Compound, Space group, Case, Theory, Volume [Å³ per atom], lab value
ZnRuAs (zinc ruthenium arsenide), "P6̄2m, No. 189", -, optB88-vdW, 15.4, -
ZrMoW₂N₂ (zirconium molybdenum tungsten nitride), "Amm2, No. 38", -, optPBE-vdW, 13.5, -
CaMg5Se6, Cm, -, MACE-MPA-0 (machine-learned potential), 28.4, -
CsCP, R3m, -, TM, 39.5, -
TaTiB₄ (tantalum titanium boride), "Pmmm, No. 47", superlattice with a 1 + 1 repeat, DFT (r2SCAN), 8.8, -
intermetallic LaNi₃Cu₂, "P6/mmm, No. 191", ε_biax = -1.2% in the (0001) plane, DFT-PBEsol, 13.9, -
Y3FeZn2, P4/mmm, -, DFT (r2SCAN), 22.2, -
CdGePAs, "I2₁2₁2₁, No. 24", -, DFT (r2SCAN), 23.8, -
LiBaP (lithium barium phosphide), "P4/nmm, No. 129", -, hybrid DFT (HSE06), 24.4, -
BiSn₂Ga₂Zn₂Sb₅, "C2, No. 5", -, DFT (LDA), 29.9, -
BiSbAlS₄Br, "Cm, No. 8", -, rVV10, 24.2, -
Al₄PAs₂Sb, "Pmm2, No. 25", -, DFT-PBEsol, 23.7, -
Na2Pd3O4, Immm, -1% uniaxial strain along [001], DFT (r2SCAN), 12.1, -
Hf₂Ge (hafnium germanide), "I4/mcm, No. 140", -, PET-MAD-S 1.6 (machine-learned potential), 19.1, -
CdI2-type SnSe₂, -, uniaxial strain ε = +1.5% along [112̄0], r2SCAN+rVV10, 26.5, unstrained SnSe2 (P-3m1): volume = 25.64 Å³/atom (diffraction)
wurtzite BeTe, P63mc, +1.5% biaxial strain in the (11-20) plane, PET-OMat-S (machine-learned potential), 23.3, -
B₃PAsSb, "Cm, No. 8", uniaxial strain ε = +1.6% along [100], DFT (r2SCAN), 14.5, -
Al₄GaAs₄Sb, "Imm2, No. 44", -, GFN1-xTB (tight binding), 22.9, -
intermetallic LuIr₂, "Fd3̄m, No. 227", -, rMS-RPBEl, 17.2, volume = 17.25 Å³/atom (diffraction)
L12 Pd₃Ti, -, -, hybrid DFT (HSE06), 14.7, volume = 13.94 Å³/atom (diffraction)
InSc₃O₆ (indium scandium oxide), "R3̄, No. 148", -, DFT (r2SCAN), 12.7, -
NaTbO₂ (sodium terbium oxide), "I4₁/amd, No. 141", ε_biax = -0.5% in the (001) plane, PET-OMat-S (machine-learned potential), 14.1, -
W4V2CN, P-3m1, -, hybrid DFT (HSE06), 12.8, -
intermetallic CoAl₂, "Cmcm, No. 63", -, DFT-PBEsol, 12.6, -